Calculated properties

When SnGeO2 (P4/nmm, no. 129) is calculated with DFT (LDA), the V/N is 14.9 A^3/atom. When TaVN2 (P4/mmm, no. 123) is calculated with DFT-PBE (remark: doubtful), the V/N is 9.9 A^3/atom. We ran DFT (r2SCAN) on In2GaYN4 (Pm, no. 6) (at 3 GPa) and found that its V/N is 14.7 A^3/atom. When InBAsSb (Pmm2, no. 25) is calculated with DFT-PBEsol, the V/N is 22.3 A^3/atom. When Rb2TlBiCl6 (Fm-3m, no. 225) is calculated with PET-OMat-S (machine-learned potential), the V/N is 38.3 A^3/atom. We ran DFT-PBEsol on Sc2AgCuCl8 (P-4, no. 81) (+3% biaxial strain in the (110) plane) and found that its V/N is 28.4 A^3/atom. We ran DFT-PBE on TaNbN (Cm, no. 8) and found that its V/N is 13.6 A^3/atom. We ran DFT-PBEsol on AuAg2Sn3 (Fmm2, no. 42) and found that its V/N is 21.2 A^3/atom. When SrCaCd4As4 (C2/m, no. 12) is calculated with DFT-PBEsol, the V/N is 24.2 A^3/atom. We ran DFT-PBE on LiCo6P4 (P-6m2, no. 187) (-3% biaxial strain in the (11-20) plane) and found that its V/N is 10.8 A^3/atom. When In2AlAs2Sb (Imm2, no. 44) is calculated with DFT (r2SCAN), the V/N is 28.7 A^3/atom. We ran DFT-PBEsol on MgZn5O6 (R3, no. 146) and found that its V/N is 11.8 A^3/atom. When Cd3SeTe2 (Imm2, no. 44) (at 2 GPa) is calculated with DFT-PBEsol, the V/N is 30.5 A^3/atom. When AlB2-type VB2 is calculated with PET-OMat-S (machine-learned potential), the V/N is 7.9 A^3/atom. When it is measured, the volume is 7.82 Å³/atom (diffraction). We ran DFT (r2SCAN) on Ti6AgAu (P4/mmm, no. 123) (P4/mmm order with 67% unlike pairs) and found that its V/N is 16.8 A^3/atom. We ran PET-MAD-S 1.6 (machine-learned potential) on In2O3 (Pbca) and found that its V/N is 12.5 A^3/atom. Experimentally, In2O3 (R-3c) has a volume of 12.61 Å³/atom (diffraction). We ran CHGNet 0.3.0 (machine-learned potential) on edgarbaileyite (Hg6Si2O7) (+1% uniaxial strain along [010]) and found that its V/N is 18.8 A^3/atom. Experimentally, unstrained Hg6Si2O7 (C2/m) has a volume of 16.74 Å³/atom (diffraction). When tetragonal perovskite PbVO3 (spins alternating (110) planes) is calculated with DFT-PBEsol, the V/N is 13.3 A^3/atom. As measured, PbVO3 (P4mm) has a volume of 13.49 Å³/atom (293 K, diffraction). We ran SevenNet-0 (machine-learned potential) on Cs2Pb2Cl3Br3 (Pmmm, no. 47) and found that its V/N is 40.5 A^3/atom. We ran MACE-MPA-0+D3(BJ) (machine-learned potential) on MoCr2Si6 (C222, no. 21) (+1% biaxial strain in the (010) plane) and found that its V/N is 12.4 A^3/atom. When zinc-blende HgSe (F-43m) is calculated with DFT-PBEsol, the V/N is 29.0 A^3/atom. As measured, it has a volume of 27.98 Å³/atom (diffraction). We ran r²SCAN+SOC on HfAg (P4/nmm, no. 129) and found that its V/N is 19.3 A^3/atom. We ran rev-vdW-DF2 on 1T-CrS2 (-1.2% uniaxial strain along [1-100]) and found that its V/N is 16.7 A^3/atom. We ran PET-OMat-S (machine-learned potential) on Be12Pt (I4/mmm, no. 139) and found that its V/N is 8.4 A^3/atom. We ran MACE-MPA-0 (machine-learned potential) on GeSiO4 (R-3m, no. 166) and found that its V/N is 19.2 A^3/atom. When hcp Fe (P63/mmc) (+3% uniaxial strain along [11-20]) is calculated with PW91 (remark: doubtful), the V/N is 10.5 A^3/atom. In the lab, unstrained Fe (Im-3m) shows a volume of 11.77 Å³/atom (300 K, diffraction). When PbSc2B2S7 (R32) is calculated with DFT (r2SCAN), the V/N is 29.9 A^3/atom. We ran DFT-PBEsol on MnPd2Cu (Fm-3m, no. 225) and found that its V/N is 13.6 A^3/atom. We ran PET-OMAD-S (machine-learned potential) on NiAl (P213, no. 198) and found that its V/N is 12.0 A^3/atom. In the lab, NiAl (Pm-3m) shows a volume of 11.96 Å³/atom (diffraction). When ScRuZn2 (Fm-3m, no. 225) is calculated with revPBE, the V/N is 15.8 A^3/atom. We ran DFT-PBEsol on Cu2ZnGeTe4 (I-42m, no. 121) and found that its V/N is 26.6 A^3/atom. When RuNi (Cmmm) is calculated with DFT-PBE, the V/N is 12.8 A^3/atom.